As measured, FePd (P4/mmm) at ambient pressure has an ordered moment of 3.01 μB (powder, for Fe, neutron diffraction at room temperature). intermetallic FePd (No. 166) (external pressure of 3 GPa) was studied in LDA (VWN), where its density of states within about 0.2 eV of the Fermi level equals 0.825 states/eV per atom, its mean Fermi velocity equals 4.009 10⁵ m/s, its spin polarisation near the Fermi level equals -64.29 % and its largest spin moment on one atom equals 2.834 μB.
Hg3Sb (mercury antimonide) (No. 47) was studied in DFT (PBE), where its density of states within about 0.2 eV of the Fermi level equals 0.380 states/eV per atom and its mean Fermi velocity equals 10.88 10⁵ m/s.
Si2CGe (No. 160) (+1% biaxial strain parallel to (0001), zero out-of-plane strain) was studied in DFT (LDA), where its density of states within about 0.2 eV of the Fermi level equals 0.187 states/eV per atom.
Within DFT (PBEsol), Ta3NbC4 (I4/mmm) (-1.5% uniaxial strain along [100]) is found to have a density of states within about 0.2 eV of the Fermi level of 0.312 states/eV per atom, an energy relative to the unstrained cell of 6.699 meV/atom and a uniaxial stress, positive in tension of -12.60 GPa.